Bi₂Ti₃TaP₂ (space group P3m1)
functional: r2SCAN meta-GGA
formation enthalpy: -0.70 eV per atom

double perovskite Ba2FeMoO6 (space group Fm-3m), -0.8% biaxial strain in the (110) plane
functional: MACE-MPA-0 (machine-learned potential)
elastic strain energy: 1.280 meV/atom
average in-plane stress (σ_xx + σ_yy)/2 (tensile > 0): -1.875 GPa

ZnCdNa₂F₆ (space group Fm3̄m)
functional: HSE06 hybrid DFT
electron effective mass: 0.49 m_e

NiPb₂F₆ (space group P3̄m1)
functional: DFT (PBEsol)
formation enthalpy: -2.06 eV per atom

Pd₃Pt₂CoMn₂ (space group Amm2)
functional: mBEEF
net spin moment: 1.45 μB/atom

FeK₂Se₂O₆ (space group R3̄m)
functional: MACE-MPA-0 (machine-learned potential)
incompressibility: 50 GPa

2H-tungsten ditelluride (space group P6₃/mmc), uniaxially strained by +1.5% along [112̄0]
functional: rev-vdW-DF2
median ħω of optical transitions: 3.225 eV
elastic strain energy: 2.126 meV/atom
uniaxial stress (tension positive): 1.775 GPa

GaPtMo (space group Cmmm), uniaxially strained by +2% along [100]
functional: HSE06 hybrid DFT
remark: doubtful: it relaxed to a cell whose proportions differ from the given one's by over 8%
calculated band gap: 0.00 eV

VF₄ (vanadium tetrafluoride) (space group P2₁/c), FM state
functional: r2SCAN+D3(BJ)
atomic volume: 12.1 Å³ per atom
lab value: VF4 (P21/c): volume = 12.83 Å³/atom (diffraction)

CaMnF6 (space group Fm-3m)
functional: HSE06 hybrid DFT
largest local magnetic moment (spin contribution): 2.862 μB

MnFe3PtNi3 (space group Cm)
functional: DFT (PBEsol)
remark: not the ground state
net spin moment: 1.47 μB/atom

MoLiNaO₄ (space group I4̄)
functional: PET-OMat-S (machine-learned potential)
lowest ω_opt(Γ) (< 0 if imaginary): 135.0 cm^-1

cubic perovskite HgRbF₃
functional: HSE06 hybrid DFT
calculated band gap: 2.31 eV

Al₂Ni (space group C2/m), (100) in-plane biaxial strain of +1.5%
functional: DFT (PBEsol)
electronic DOS in a window of about ±0.2 eV centered on the Fermi energy: 0.414 states/eV per atom
elastic strain energy: 4.092 meV/atom
average in-plane stress (σ_xx + σ_yy)/2 (tensile > 0): 3.298 GPa

C₂H₂N₂S (space group Pnma), P = 4 GPa
functional: r2SCAN+D3(BJ)
remark: doubtful: two programs disagree under rVV10
lattice parameter a: 9.643 Å

BiLa₄As₂Te (space group Imma)
functional: PET-OMat-S (machine-learned potential)
formation enthalpy: -1.45 eV per atom

Zr₃Hf₃GeSi₂ (space group P6̄2m)
functional: DFT (PBEsol)
remark: without LO-TO splitting
highest phonon wavenumber at q = 0 (without LO–TO splitting): 335 cm^-1

Pd₁₂NbZrSb₂ (space group I4/mmm)
functional: HSE06 hybrid DFT
atomic volume: 15.8 Å³ per atom

CoFeCaC₂ (space group I4̄m2)
functional: PET-OMat-S (machine-learned potential)
elastic tensor component C44: 30.92 GPa
Poisson's ratio (Voigt–Reuss–Hill average): 0.282
longitudinal sound velocity v_l (polycrystalline): 6.670 km s⁻¹
transverse elastic wave velocity in the polycrystal: 3.673 km s⁻¹
Θ_D (elastic): 537.3 K

Co2PdCu2 (space group C2/m), spins parallel
functional: DFT-LDA
largest local magnetic moment (spin contribution): 1.675 μB

PbY₆Ge₃Si₄ (space group P1), (001) in-plane biaxial strain of -1.5%
functional: r2SCAN meta-GGA
atomic volume: 21.7 Å³ per atom

GaMn₂Ti (space group Fm3̄m)
functional: r2SCAN+SOC
remark: doubtful
net spin moment: 1.21 μB/atom

Ta₅CN₄ (space group R3̄m), P = 4.5 GPa
functional: SOGGA11
electronic DOS in a window of about ±0.2 eV centered on the Fermi energy: 0.350 states/eV per atom

CO₂ (carbon dioxide) (space group P4₂/mnm)
functional: r2SCAN+rVV10
remark: doubtful
atomic volume: 13.5 Å³ per atom
lab value: CO2 (Pa-3): volume = 14.82 Å³/atom (150 K, diffraction)

Hf4ZrSe8Te2 (space group P3m1), at 6 GPa
functional: rev-vdW-DF2
atomic volume: 22.8 Å³ per atom

Pb₄Sn₃Si₃ (space group Imm2)
functional: HSE06 hybrid DFT
calculated band gap: 0.00 eV

Fe2CrCSn (space group P4/mmm), +1% biaxial strain in the (001) plane
functional: MACE-MPA-0 (machine-learned potential)
elastic strain energy: 2.781 meV/atom
average in-plane stress (σ_xx + σ_yy)/2 (tensile > 0): 3.627 GPa

GaIn₄N₅ (space group I4/m)
functional: HSE06 hybrid DFT
calculated band gap: 1.27 eV
lab value: Ga0.2In0.8N (alloy, P63mc): band gap = 0.98 eV (film, 10 K, photoluminescence)

V₂PtS₆ (space group C2/m), P = 1.5 GPa
functional: HSE12s
calculated band gap: 0.00 eV

hexagonal WC (space group P-6m2), -0.75% biaxial strain in the (11-20) plane
functional: HSEsol
atomic volume: 10.0 Å³ per atom
lab value: unstrained WC (P-6m2): volume = 10.38 Å³/atom (300 K, diffraction)

BiAuRb₂Cs₃Sb (space group R3m)
functional: HSE06 hybrid DFT
lattice parameter a: 6.435 Å
lattice parameter c: 30.22 Å
theoretical density: 5.043 g/cm^3
mean nearest-neighbour (NN) spacing: 3.413 Å

Sn₂Ge₃C (space group P3m1)
functional: r2SCAN meta-GGA
formation enthalpy: 0.41 eV per atom